{"formula": "FeB-type hafnium monosilicide(001) surface", "case": "7.8 Å film", "xc": "DFT-PBEsol", "⟨dNN⟩ [angstrom]": 2.539, "slab thickness between the outermost nuclei [angstrom]": 6.784, "separation of the closest pair of atoms [angstrom]": 2.412}
{"formula": "NaLiTi2O4", "sg": "C2/m", "xc": "PET-OMat-S (machine-learned potential)", "Debye temperature from elastic constants [K]": 645.4}
{"formula": "cubic strontium fluoride", "case": "strontium-site sodium (NaSr), 1 in 8", "xc": "DFT (r2SCAN)", "substitutional energy [eV]": 7.74}
{"formula": "high-temperature clinoenstatite (magnesium metasilicate)", "sg": "C2/c", "xc": "HSE06@PBE", "calculated electronic band gap [eV]": 6.50, "expt.": "MgSiO3 (enstatite, Pbca): band gap = 8.8 eV (300 K, normal-incidence specular reflectance)"}
{"formula": "Al2TiHf3C2", "sg": "P3m1", "case": "titanium-site tungsten (WTi), 1 in 4", "xc": "DFT-PBEsol", "remark": "doubtful", "substitutional energy [eV]": 0.75}
{"formula": "SrRuO3 (SRO)", "sg": "Pnma", "case": "(100) facet, 5.5 Å film", "xc": "DFT-PBE", "E_vac − EF [eV]": 4.32, "expt.": "SrRuO3 (Pnma): work function = 4.95 eV"}
{"formula": "ZnPbO2", "sg": "P4mm", "case": "atomically thin sheet, 2 layers", "xc": "r2SCAN+rVV10", "remark": "doubtful", "ionization potential (IP) [eV]": 4.29}
{"formula": "MnP-type palladium monogermanide(010) surface", "case": "5.4 Å film", "xc": "PET-MAD-S 1.6 (machine-learned potential)", "surface energy [J m-2]": 1.16}
{"formula": "LaLuB8", "sg": "Pmc2_1", "xc": "DFT-PBE", "remark": "doubtful: it includes the strain energy of another functional's geometry", "ΔHf [eV atom⁻¹]": -0.55}
{"formula": "NbTiO4", "sg": "Cmmm", "xc": "DFT-PBE", "cell volume per atom [Å³/atom]": 11.4}
{"formula": "Nb2CS2", "sg": "R-3m", "case": "sulfur-site chlorine (ClS), 1 in 14", "xc": "PET-OMat-S (machine-learned potential)", "remark": "doubtful: it includes the strain energy of another functional's geometry", "substitutional energy [eV]": -0.78}
{"formula": "Al3CuTi(11-20) surface", "sg": "P3m1", "case": "6.2 Å film", "xc": "DFT-PBE", "remark": "doubtful: it includes the strain energy of another functional's geometry", "surface energy [J m-2]": 1.28}
{"formula": "Bi2Sb2SeTe5", "sg": "C2/m", "case": "atomically thin sheet, 1 layer", "xc": "PET-MAD-S 1.6+D3(BJ) (machine-learned potential)", "cleavage energy Ecl [J m-2]": 0.35}
{"formula": "ZnMgSi2N4", "sg": "P2_1", "case": "nitrogen-site carbon (CN) (site 4 of 4), 12.5% C", "xc": "WC", "net spin magnetization integrated over the cell [μ_B]": 1, "maximum local spin moment [μ_B]": 0.345}
{"formula": "ordered Ge1.5Sn1.5N4", "sg": "C2", "xc": "PET-MAD-S 1.6 (machine-learned potential)", "bulk modulus [GPa]": 141}
{"formula": "GeSi3C3Sn(11-20) surface", "sg": "P3m1", "case": "6.7 Å film", "xc": "DFT-PBE", "remark": "doubtful: it includes the strain energy of another functional's geometry", "surface energy [J m-2]": 0.85}
{"formula": "GaAlN2", "sg": "P3m1", "case": "(11-20) surface, 4.7 Å film", "xc": "DFT-PBEsol", "ionization potential (IP) [eV]": 5.52}
{"formula": "ordered In0.5Al0.5N", "sg": "Cm", "case": "under +1% of biaxial strain in the (10-10) plane (on the ordered crystal's own axes)", "xc": "DFT-PBEsol", "a [angstrom]": 5.674, "unit-cell parameter b [angstrom]": 3.340, "c lattice constant [angstrom]": 5.503}
{"formula": "NbSiC2", "sg": "R3m", "case": "silicon-site boron (BSi), 1 in 7", "xc": "DFT-PBE", "DOS within ~0.4 eV of EF [states/eV per atom]": 0.384}
{"formula": "zabuyelite (lithium carbonate)", "sg": "C2/c", "case": "(001) facet, 5.6 Å film", "xc": "optB88-vdW", "calculated direct band gap [eV]": 5.207, "expt.": "bulk Li2CO3 (C2/c): optical gap = 7.5 eV (roughly, between 7.1 and 7.6 eV by the onset's assumed shape, at 295 K, by reflection electron energy loss spectroscopy)"}
{"formula": "hexagonal LaH3O3", "xc": "DFT-PBEsol", "cell volume per atom [Å³/atom]": 9.8}
{"formula": "IrO2", "sg": "Pa-3", "case": "(110) surface, 3.4 Å film", "xc": "DFT (r2SCAN)", "DOS within ~0.2 eV of EF [states/eV per atom]": 0.293}
{"formula": "ordered Ga0.5Al0.5P(11-20) surface", "sg": "P3m1", "case": "9.6 Å film", "xc": "DFT-PBEsol", "ionization potential (IP) [eV]": 5.64}
{"formula": "Bi2Sb2S3Te3", "sg": "C2/m", "case": "atomically thin sheet, 2 layers", "xc": "PBE+D3(BJ)", "electron effective mass [m₀]": 0.12}